DFT results

GGA-PBEsol gives cubic Ba2TaMnO6 [Fm-3m, No. 225] (remark: not the ground state) a heat of formation of -2.8 eV atom⁻¹. vdW-DF-cx gives Ba3GeN [Pm-3m] a theoretical energy band gap of 0.0 eV. GGA-PBEsol gives VRuCo2 [P4/mmm] a lowest optical-branch frequency at the BZ center (negative for an imaginary mode) of 176.5 cm-1. HSE gives wurtzite InP [P63mc] (-4.5% biaxial strain in the (10-10) plane, other dimensions held) a theoretical energy band gap of 1.8 eV. Experiment gives InP (P63mc) a band gap of 1.42 eV (nanostructure, 300 K, photoluminescence). GGA-PBEsol gives tetragonal PdIn2 [I4/mcm, No. 140] ((100)-plane biaxial strain: +1.6%) (remark: without LO-TO splitting) a maximum zone-center phonon frequency (no LO-TO splitting) of 196 cm-1. r²SCAN predicts that orthorhombic Cs2KNaOI2 [Immm, No. 71] ((001)-plane biaxial strain: +2.4%) has a volume per atom of 40 A^3/atom. HISS gives orthorhombic Zr2AgIn [Pmmm, No. 47] a bulk modulus of 106 GPa. GGA-PBEsol predicts that tetragonal Ba2Zn [I4/mcm, No. 140] has a volume per atom of 40 A^3/atom.